{"compound": "CoRu", "space_group": "Pmma", "system": "pH: 1", "method": "a Pourbaix diagram (r2SCAN, with tabulated energies of ions and oxides)", "driving force to decompose in water at pH 1 and 0.4 V [eV per atom]": 0.98, "share of its atoms other than O and H that dissolve or leave as gas at pH 1 and 0.4 V [%]": 50, "volume of the solids with oxygen that it turns into at pH 1 and 0.4 V, over its own": 0.0}